{"formula": "KMn4AsS3", "sg": "I4mm", "xc": "HSE06 hybrid DFT", "computed minimum direct energy gap [eV]": 0.94}
{"formula": "Lu₃Ir₂Ge₃", "sg": "No. 63", "xc": "DFT (PBE)", "V/N [Å³/atom]": 19.4, "lab value": "volume = 19.00 Å³/atom (diffraction)"}
{"formula": "AgScS₂", "sg": "No. 156", "xc": "r2SCAN meta-GGA", "V/N [Å³/atom]": 21.4}
{"formula": "rhombohedral bismuth iron oxide", "xc": "r2SCAN+U", "mass density [g/cm3]": 8.29, "decomposition energy ΔE_d (compound minus competing phases) [meV atom⁻¹]": 4, "lab value": "density = 8.33 g/cm³ (rhombohedral R3c, powder, X-ray density, XRD Rietveld)"}
{"formula": "NiAs-type TiTe", "sg": "P63/mmc", "case": "no spin", "xc": "r2SCAN meta-GGA", "E_form [eV per atom]": -0.68}
{"formula": "disodium molybdate (Na₂MoO₄)", "sg": "No. 7", "xc": "r2SCAN meta-GGA", "computed minimum direct energy gap [eV]": 5.10, "lab value": "Na2MoO4 (Fd-3m): optical gap = 4.57 eV (absorption edge from [F(R)hv]^2 plot, UV-Vis diffuse reflectance)"}
{"formula": "Cs₂CrSnCl₆", "sg": "No. 15", "xc": "r2SCAN+U+rVV10", "mass density [g/cm3]": 3.44, "decomposition energy ΔE_d (compound minus competing phases) [meV atom⁻¹]": 37}
{"formula": "CdIBr", "sg": "No. 160", "xc": "HSE06 hybrid DFT", "computed minimum direct energy gap [eV]": 3.21}